Simulation summary

In experiments on CaF2 (Fm-3m), the volume is 13.59 Å³/atom (298 K, diffraction). We ran DFT-r2SCAN on Ni2In-type CaF2 (P63/mmc) and found that its volume is 12.0 Å3/atom. When V2Ba3S8 (R-3m, rhombohedral) is calculated with DD-r2SCANH with spin-orbit coupling, the energy by which the lowest direct gap exceeds the band gap with the DD-r2SCANH functional is 0.23 eV. When KGeIO6 (P312, trigonal) is calculated with an optimally tuned hybrid (PBE-based), the tuned short-range exact-exchange admixture is 29.3 % and the spread of the Wannier function used for tuning is 2.66 Å². When HgEu3O (Pm-3m, cubic) is calculated with r2SCAN+rVV10, the shear modulus of elasticity is 29 GPa and the Young's modulus is 75 GPa.